DFT results

When Ba2ZnAs2 (Ibam) is measured, the volume is 30.14 Å³/atom (200 K, diffraction).
Q: What does DFT (r2SCAN) give for orthorhombic Ba₂ZnAs₂ (Ibam)?
A: The volume is 30.7 Å³/atom.

In the lab, Rb3BP2 (C2/c) shows a volume of 32.33 Å³/atom (diffraction).
Task: estimate the DFT (r2SCAN) result for Rb3BP2 (C2/c).
Answer: volume 32.6 Å³/atom

In the lab, MnHg (Pm-3m) shows a volume of 18.38 Å³/atom (diffraction).
Task: estimate the DFT (r2SCAN) result for CsCl-type MnHg (Pm-3m).
Answer: volume 18.3 Å³/atom

Task: estimate the r²SCAN+rVV10 result for tetragonal Pd₂Bi (I4/mmm).
Answer: volume 18.3 Å³/atom